formula & space group & system & method & volume [Å³ per atom] & measured \\
\hline
TiCu3 & Pmmn & -1% uniaxial strain along [100] & PET-OMAD-S (machine-learned potential) & 12.4 & - \\
LiRhF4 & Cmmm & - & SG4 & 11.6 & - \\
In2Hf2O7 & C2/m & - & BLYP & 16.2 & - \\
Mg3BN3 & P4/mmm & at 8 GPa & r2SCANh & 10.0 & Mg3BN3 (P63/mmc) at ambient pressure: volume 12.46 Å³/atom (diffraction) \\
Dy$_2$Pt$_2$BiSb & P$\bar{4}$m2, no. 115 & - & DFT (PBEsol) & 24.0 & - \\
MgCu2SnS4 & I-42m & - & DFT (PBEsol) & 20.2 & - \\
Nb$_2$MoRu & Fm$\bar{3}$m, no. 225 & - & MS2 & 16.2 & - \\
K$_2$HgSnSe$_4$ & I$\bar{4}$2m, no. 121 & 2 GPa & DFT (r2SCAN) & 27.0 & K2HgSnSe4 (I-42m) at ambient pressure: volume 28.27 Å³/atom (diffraction) \\